According to r2SCAN, La9In3O2 (P-3m1) has a ρ_calc of 6.70 g/cc, a decomposition energy (negative if stable) of 59 meV atom⁻¹, a cohesive energy E_c of 4.64 eV atom⁻¹ and a DOS at E_F of 0.69 per eV per atom.
According to G0W0 with spin-orbit coupling, La6WO12 (R-3) has a calculated VBM–CBM gap of 5.0 eV.
At the r²SCAN+rVV10 level, Bi7CoSb24Se48 (P1) shows a volume of 28 Å^3/atom.
According to r²SCAN+rVV10, Li2CuSb (#216) has a volume of 15 Å^3/atom.
According to r2SCAN, the (210) facet of CaMgPd (#62) has a workfunction of 3.3 eV.
According to the study of adsorption in HSE06+D4 (starting from r²SCAN's structures), the (112) facet of ZrCu6Si2 (#123) has a HSE06+D4 adsorption energy of hydrogen of -0.44 eV.
According to r2SCAN, the Vac_Ba⁰ defect in Ba2Ag12In7 (#174) (barium-rich environment) has a defect formation energy of 2.7 eV.
At the HSE06 level, Cu2Ga2SeS3 (#5) shows a calculated VBM–CBM gap of 2.0 eV. In experiments on CuGaS1.5Se0.5 (alloy, I-42d), the optical gap is 2.14 eV (temperature not clearly stated, probably 77 K, absorption).
According to r²SCAN+rVV10, K2BaBr6 (#2) has a volume of 34 Å^3/atom.
At the r2SCAN level, the (111) facet of Nb3Al2N (#213) shows a γ_surf of 2.3 J/m^2.
At the DD-r²SCANH with spin-orbit coupling level, MgCd2ZnSe4 (#121) shows a DD-r2SCANH minimum direct gap minus fundamental gap of 0.00 eV.
At the r2SCAN level, Zr3SnO8 (#121) shows a volume of 11 Å^3/atom.
According to G₀W₀@r²SCAN (with r²SCAN's spin-orbit coupling added), Cs2AgNbSe4 (#70) has a calculated direct QP gap (G₀W₀+SOC) of 3.39 eV and a calculated energy of the minimum direct gap above E_g in G₀W₀ with SO coupling of 0.13 eV.
At the RPBE level, the (012) facet of HfZrN (#31) shows a DFT-RPBE adsorption energy E_ad of molecularly adsorbed N2 of -3.07 eV.
According to r²SCAN+rVV10, holmium orthoferrite (HoFeO3) has a volume of 11 Å^3/atom. When it is measured, the volume is 11.22 Å³/atom (diffraction).
At the r2SCAN level, Ag2Ga2TeSe3 (C2) shows an ε_elec from r2SCAN of 8.32.
According to r²SCAN+rVV10, Bi16PdGe16Te47 (P1) has a ρ_calc of 6.52 g/cc, a decomposition energy (negative if stable) of 23 meV atom⁻¹ and a cohesive energy E_c of 3.02 eV atom⁻¹.
According to r2SCAN, Sc8OsV7O32 (#82) has a volume of 10 Å^3/atom.
According to r²SCANh, Al15C8SbS8 (#1) (spin-restricted) has a volume of 16 Å^3/atom.
According to r²SCAN with independent particles and HSE06's gap, at long wavelengths, normal spinel CoGa2O4 (gap: HSE06, wavelength: 589, thickness: 500) has an independent-particle refractive index in the long-wavelength limit of 1.90 and a Δn(ω→0) in the IPA of 0.001. As measured, it has a refractive index of 2.212 (spinel, single crystal, at 300 nm, ellipsometry).
According to r2SCAN, the (001) facet of Ag2HgGeTeS3 (#8) (remark: may be polar) has a γ_surf of 0.7 J/m^2.
According to r2SCAN, alpha-Nb2C (#62) has a shear modulus G of 127 GPa and a Young modulus of 323 GPa.
According to r2SCAN, the (102) facet of ZrPtZn5 (#123) has a γ_surf of 1.5 J/m^2.
According to r2SCAN, Ga2GeS (#122) has a formation enthalpy of -0.4 eV atom⁻¹.
According to a search for hops corrected in HSE06 (with a learned potential, which alone relaxed some or all structures), TiO2-II (Pbcn) has a 3D migration barrier of interstitial H (HSE06) of 1.228 eV.
At the r2SCAN level, SrMg9Ga3 (#12) shows a ρ_calc of 2.98 g/cc, a decomposition energy (negative if stable) of 42 meV atom⁻¹, a cohesive energy E_c of 2.12 eV atom⁻¹ and a DOS at E_F of 0.38 per eV per atom.
According to HSE06 with spin-orbit coupling where it matters, at 300 K, defect chalcopyrite CdIn2Se4 has a HSE06 density-of-states hole mass m_dh of 0.61 m_e.
According to r²SCAN+rVV10, the (312) facet of KInSe2 (#122) has a γ_surf of 0.5 J/m^2.
At the r²SCAN+rVV10 level, K2CdSnO4 (#5) shows a shear modulus G of 19 GPa and a Young modulus of 49 GPa.
At the PBE0 level, pyrochlore La2Hf2O7 shows a formation enthalpy of -3.7 eV atom⁻¹.
At the RPBE level, Ta4W2Mo3 (#139) (slab: large) shows a RPBE E_ad(CO) of -1.783 eV.
At the the study of doping limits (r²SCAN+rVV10, against HSE06's band edges) level, CsSm5Te8 (#12) shows an n-type doping limit below the CBM of -0.67 eV and a p-type Fermi level limit above E_v of 0.06 eV.